| compound | space group | system | expt. | functional | result |
|---|---|---|---|---|---|
| CuAu-ordered Ga$_{0.5}$Al$_{0.5}$As | - | at 1 GPa | - | HSE06@PBE | computed direct gap E$_{g}$,dir 1.917 eV |
| rhombohedral Cd$_{5}$ZnS$_{3}$Se$_{3}$ | R3 | - | - | LDA | computed direct gap E$_{g}$,dir 0.463 eV |
| CsRbK2Au2Sb2 | Pm | -1% biaxial strain in the (001) plane | - | PBE0 | computed direct gap E$_{g}$,dir 2.258 eV |
| orthorhombic Hg$_{3}$BeSeTe$_{3}$ | Pmm2 | - | - | GW (G₀W₀@r2SCAN) | computed direct gap E$_{g}$,dir 0.505 eV |
| sphalerite (ZnS) | - | +3% shear strain between [110] and [001] | unstrained ZnS (β, F-43m): band gap = 3.6 eV (0 K) | TPSSh | computed direct gap E$_{g}$,dir 2.978 eV |
| orthorhombic ordered In$_{0.25}$Al$_{0.75}$P$_{0.75}$As$_{0.25}$ | Pmm2 | at 4.5 GPa | - | LDA | computed direct gap E$_{g}$,dir 1.376 eV |
| rhombohedral SnGeO$_{3}$ | R$\bar{3}$ | - | - | GW (G₀W₀@r2SCAN) | computed direct gap E$_{g}$,dir 4.476 eV |
| SrTe2 | I4/mcm | - | - | r2SCAN-L | computed direct gap E$_{g}$,dir 1.526 eV |
| RbBaHgSb | F-43m | on the lattice of KBaHgSb | - | HSE | computed direct gap E$_{g}$,dir 1.606 eV |
| monoclinic BaTa$_{2}$O$_{6}$ | C2/m | - | BaTa2O6 (tetragonal, P4/mbm): band gap = 3.8 eV | HSE | computed direct gap E$_{g}$,dir 5.730 eV |
| rhombohedral ordered Mg$_{0.25}$Hg$_{0.75}$S$_{0.75}$Se$_{0.25}$ | R3m | on the lattice of CdHg3S3Se | - | r2SCAN50+SOC | computed direct gap E$_{g}$,dir 2.548 eV |
| trigonal Ba$_{3}$Mg$_{2}$Cu$_{2}$P$_{4}$ | P$\bar{3}$m1 | on the lattice of Ba3Mg2Cu2As4 | - | r²SCAN | computed direct gap E$_{g}$,dir 1.024 eV |
| chalcopyrite CdSnP$_{2}$ | I$\bar{4}$2d | - | band gap = 1.17 eV (chalcopyrite) | HISS | computed direct gap E$_{g}$,dir 1.670 eV |
| MgSiO3 | Cmcm | on the lattice of MgGeO3 | unstrained MgSiO3 (enstatite, Pbca): band gap = 8.8 eV (300 K, normal-incidence specular reflectance) | HSE | computed direct gap E$_{g}$,dir 5.552 eV |
| rhombohedral ordered ZnHf$_{0.5}$Ti$_{0.5}$O$_{3}$ | R3 | - | - | r²SCAN | computed direct gap E$_{g}$,dir 3.612 eV |
| cubic ordered Hg$_{0.75}$Cd$_{0.25}$S | P$\bar{4}$3m | on the lattice of Hg3ZnS4 | - | HISS | computed direct gap E$_{g}$,dir 1.319 eV |
| orthorhombic HfGeO$_{4}$ | Cmmm | +2% biaxial strain in the (001) plane | - | vdW-DF-cx | computed direct gap E$_{g}$,dir 1.551 eV |
| Ga6Se5S | P3m1 | at 6 GPa | - | HSE06+D3(BJ) | computed direct gap E$_{g}$,dir 2.046 eV |
| rhombohedral ordered Mg$_{0.25}$Cd$_{0.75}$S$_{0.5}$Se$_{0.5}$ | R3m | - | - | HSE | computed direct gap E$_{g}$,dir 1.830 eV |
| monoclinic GaSCl | P2$_{1}$/m | - | - | PBEsol+D3(BJ) | computed direct gap E$_{g}$,dir 3.034 eV |
| trigonal PbZrP$_{2}$O$_{8}$ | P$\bar{3}$m1 | on the lattice of BaZrP2O8 | - | r2SCANh+SOC | computed direct gap E$_{g}$,dir 4.475 eV |
| CaSiAs2 | I-42d | - | - | HSE | computed direct gap E$_{g}$,dir 2.116 eV |
| tetragonal NaCdPS$_{4}$ | I$\bar{4}$ | - | - | DSH | computed direct gap E$_{g}$,dir 5.444 eV |
| CsKRb2Li4Te4 | I4mm | -1.5% biaxial strain in the (001) plane | - | HSE | computed direct gap E$_{g}$,dir 3.122 eV |
| monoclinic Pb$_{2}$Sn$_{2}$HgSe$_{5}$ | Cm | - | - | GGA-PBEsol | computed direct gap E$_{g}$,dir 0.278 eV |
| trigonal GaAl$_{2}$N$_{3}$ | P3m1 | -2% uniaxial strain along [0001] | GaAl2N3 (alloy, P63mc): band gap = 4.87 eV (film, optical transmittance and reflectance) | HSE | computed direct gap E$_{g}$,dir 4.519 eV |
| Cu2Ga2STe3 | C2 | +2% biaxial strain in the (001) plane | - | HSE | computed direct gap E$_{g}$,dir 1.268 eV; total energy per atom referenced to zero strain 5.920 meV per atom; average in-plane stress (tensile positive) 1.833 GPa |
| orthorhombic Ca$_{2}$SnSe$_{2}$S | Imm2 | +2.25% biaxial strain in the (001) plane | - | GGA-PBEsol | computed direct gap E$_{g}$,dir 1.337 eV |
| monoclinic RbAlTe$_{2}$ | C2/c | on the lattice of CsAlTe2 | - | mBEEF | computed direct gap E$_{g}$,dir 2.792 eV |
| orthorhombic B$_{5}$N$_{3}$PAs | Imm2 | at 2 GPa | - | GW (G₀W₀@HSE06) | computed direct gap E$_{g}$,dir 1.580 eV |
| brownmillerite Sr$_{2}$In$_{2}$O$_{5}$ | - | -2.4% biaxial strain in the (100) plane | - | HSE | computed direct gap E$_{g}$,dir 2.201 eV |
| monoclinic ordered In$_{1.5}$Al$_{0.5}$S$_{3}$ | Cm | on the lattice of In3AlSe6 | - | rVV10 | computed direct gap E$_{g}$,dir 0.789 eV |